Simulation summary

When Li2SrNb2O7 in I4/mmm is calculated with HSE, the computed electronic band gap is 2.97 eV.
When LaMnSiN in P4/nmm (-2.4% uniaxial strain along [001]) is calculated with HSE, the DOS near EF (about ±0.2 eV) is 0.257 states/eV per atom, the spin polarisation near the Fermi level is 11.70 % and the largest single-site spin moment (m_max) is 3.065 Bohr magnetons.
When LaGa2 in Fd-3m is calculated with SevenNet-l3i5 (machine-learned potential), the V/N is 22.4 Å³ per atom. Measurements on LaGa2 (P6/mmm) find a volume of 23.79 Å³/atom (diffraction).
We ran TASK on mercuric sulfide in R3m and found that its median photon energy of the optical transitions is 4.212 eV.
We ran GGA-PBEsol on Ba2SrFeSe6 in I4/m and found that its crystal density is 5.281 g/cc, its mean NN distance is 2.739 Å, its lattice parameter a is 6.820 Å, its length of lattice vector c is 12.06 Å and its first-shell ⟨d⟩ at the Se site is 2.579 Å.
We ran r²SCAN on InGa3Al2N6 in C222 (-3% (001) biaxial strain, out-of-plane dimension fixed) (remark: without LO-TO splitting) and found that its maximum zone-center phonon frequency (no LO-TO splitting) is 781 1/cm.
When Cu2HgSiSe2Te2 in C2 is calculated with GGA-PBEsol, the V/N is 24.8 Å³ per atom.
We ran r²SCAN on Hf2ScN in P63/mmc and found that its formation energy per atom is -0.95 eV/atom.
We ran r²SCAN on Hg7Cu in I4/mmm (remark: doubtful: it relaxed to a cell whose proportions differ from the given one's by over 8%; without LO-TO splitting) and found that its maximum zone-center phonon frequency (no LO-TO splitting) is 88 1/cm.
We ran r²SCAN on Hf4InGaC2 in R-3m and found that its computed electronic band gap is 0.00 eV.
When Ba2HfOS3 in Immm is calculated with AM05, the B0 is 76 GPa.
We ran SevenNet-l3i5+D3(BJ) (machine-learned potential) on BeRuSi in I4mm and found that its V/N is 10.9 Å³ per atom.
When Pd5Ni2Si2Ge2 in P3m1 is calculated with MACE-MPA-0 (machine-learned potential), the formation energy per atom is -0.38 eV/atom.
We ran r²SCAN on Cs2LiRhF6 in P-3m1 and found that its computed electronic band gap is 2.81 eV.
We ran r²SCAN on Pd2SnS6 in C2/m and found that its median photon energy of the optical transitions is 2.409 eV.
When delafossite CuAlO2 in R-3m (+2% uniaxial strain along [0001]) is calculated with GGA-PBEsol (remark: doubtful: two programs disagree under PBEsol), the hole conductivity effective mass (directional harmonic mean) is 1.768 m0. In experiments on unstrained CuAlO2 (delafossite 3R, R-3m), the hole mass is 0.6 m_e (single crystal, in the basal plane, 300 K, ARPES).